First-principles data

- Sc$_2$GeO$_5$ (space group P$\bar{1}$, no. 2): r2SCAN volume 12 Å³ per atom [experiment: Sc2GeO5 (C2/c): volume 12.69 Å³/atom (diffraction)]
- Sb$_9$Te (space group R$\bar{3}$m, no. 166): r2SCAN+D4 volume 31 Å³ per atom
- Ag$_2$GeO$_3$ (space group Cmc2$_1$, no. 36): r2SCAN volume 15 Å³ per atom
- CrC (space group Fm-3m): r2SCAN volume 9 Å³ per atom
- U$_4$Zr$_5$C$_9$ (space group I4/mmm, no. 139): PBEsol volume 14 Å³ per atom
- Rh$_4$Hg$_2$Zn$_3$H (space group I4/mmm, no. 139): PBEsol volume 14 Å³ per atom
- YInAs$_2$ (space group P3m1, no. 156): r2SCAN volume 27 Å³ per atom
- In$_3$B$_7$N$_{10}$ (space group P$\bar{6}$, no. 174): r2SCAN volume 12 Å³ per atom
- Sc4Pd3Si (space group Im-3m): r2SCAN volume 18 Å³ per atom
- NiRe2O8 (space group P-3m1): r2SCAN+U volume 16 Å³ per atom
- Fe$_2$O(NO$_3$)$_4$ (space group C2, no. 5): r2SCAN+U+rVV10 volume 13 Å³ per atom
- Hf$_2$InB$_3$ (space group C2/m, no. 12), spin polarisation off: r2SCAN volume 13 Å³ per atom
- Y$_3$Zr$_2$Pt$_3$ (space group P6$_3$/mcm, no. 193): r2SCAN volume 22 Å³ per atom
- TiSi$_4$O$_{10}$ (space group I$\bar{4}$, no. 82): HSE06 volume 17 Å³ per atom
- Zn$_{16}$Ge$_{15}$BiSb$_{31}$Se (space group P1, no. 1): HSEsol volume 28 Å³ per atom
- orthorhombic CaHfO$_3$, spin polarisation off: r2SCAN volume 13 Å³ per atom